Calculations on a 2D form of monoclinic Bi₂Sb₂Se₃Te₃ in Cm (2-layer-thick film) with HSE06@PBE yield a theoretical band gap of 0.79 eV.

With r2SCAN+SOC, we obtain for the (0 1 0) monoclinic Ti₂SiGe surface in C2/m (d_slab = 7.3 Å) a theoretical band gap of 0.00 eV.

Calculations on a (0 1 0) slab of orthorhombic WMo intermetallic in Cmmm (d_slab = 4.4 Å) with PBE yield a theoretical band gap of 0.00 eV.

Calculations on trigonal Al₃PAs₂ in P3m1 with vdW-DF-cx yield a theoretical band gap of 1.38 eV.

Calculations on the (11-20) surface of NiCu2Al in R-3m (7.8 Å film) with r²SCAN yield a theoretical band gap of 0.00 eV.

Calculations on the (112̄0) trigonal Al₂PAs surface in P3m1 (d_slab = 15.7 Å) with HSE06@PBE yield a theoretical band gap of 2.26 eV.

Calculations on rock-salt PbSe with GW (G₀W₀@PBEsol) yield a theoretical band gap of 0.72 eV. When it is measured, the band gap is 0.26 eV (295 K, optical absorption edge).

Calculations on orthorhombic TiNbSi₂ (titanium niobium silicide) in Cmmm with LDA yield a theoretical band gap of 0.00 eV.